Simulation summary

crystal, symmetry, case, theory, remark, result, expt.
cobalt platinum silicide Co4PtSi5, P4/m, -, HISS, -, magnetic moment 0.32 μB/atom, -
Li2CuPS4, I-42m, -, MACE-MPA-0 (machine-learned potential), without LO-TO splitting, highest zone-center phonon 465 cm-1, -
PS2, C2/m, using the AsS2 cell parameters, HSE06+D3, -, theoretical smallest direct gap 2.050 eV; hole mass (harmonic mean over directions) 0.306 m_e, -
iron selenide FeSe4, C2/m, -, SCAN, -, theoretical band gap 0.00 eV, -
VPt2Ge, I4/mmm, on the lattice of VNi2Ge, r²SCAN, -, magnetic moment 0.35 μB/atom, -
scandium zinc aluminum oxide ScZn3AlO6, R3m, P = 4.5 GPa, AM05, -, theoretical band gap 2.19 eV, -
aluminum tin oxide AlSnO3, P-31m, -, GGA-PBEsol, -, elastic constant C13 54.37 GPa; elastic constant C33 158.6 GPa; elastic constant C44 24.00 GPa; Poisson's ratio (Hill average) 0.314; longitudinal speed of sound in a polycrystal 6.064 km/s; transverse speed of sound in a polycrystal 3.161 km/s, -
Al5SiS4, I4/m, P = 4 GPa, GGA-PBEsol, -, density of states within about 0.2 eV of the Fermi level 0.257 states/eV per atom, -
MgHg4SSe4, R3m, -, PET-OMat-S (machine-learned potential), -, bulk modulus 43 GPa, -
FeCo3Al2 intermetallic, P4/mmm, +0.5% uniaxial deformation along [001], WC, -, density of states within about 0.2 eV of the Fermi level 0.376 states/eV per atom; largest spin moment on one atom 2.775 μB; magnetocrystalline anisotropy (positive for an easy axis) 0.035 meV/atom; magnetocrystalline anisotropy per volume (positive for an easy axis) 0.496 MJ/m³; orbital moment of the most magnetic element 0.065 μB; energy relative to the unstrained cell 0.148 meV/atom, -
BaSrMg5Cu5 intermetallic, Pmmm, -, GGA-PBEsol, -, formation energy -0.03 eV/atom, -
lead(II) metavanadate (PbV2O6), Pmma, -, GGA-PBEsol, -, volume 11.8 Å³/atom, -
zinc carbodiimide (ZnCN2), R-3m, -, WC, -, volume 10.4 Å³/atom, "ZnCN2 (I-42d): volume = 13.16 Å³/atom (293 K, diffraction)"
Ga2RuIr intermetallic, Fm-3m, -, MACE-MPA-0 (machine-learned potential), -, shear modulus (Hill average) 91.24 GPa; Young's modulus (Hill average) 241.4 GPa; elastic constant C11 359.2 GPa; elastic constant C12 161.4 GPa; elastic constant C44 86.46 GPa; Poisson's ratio (Hill average) 0.323, -
NaNCO, R3m, -1.2% biaxial strain parallel to (0001), LDA, -, "hole mass (harmonic mean over directions) 2.056 m_e; energy relative to the unstrained cell 0.592 meV/atom; mean in-plane stress, positive in tension -0.626 GPa", -
TiCo4Ir3 intermetallic, I4/mmm, P = 9 GPa, mBEEF, doubtful: it relaxed to a cell whose proportions differ from the given one's by over 8%, volume 12.3 Å³/atom, -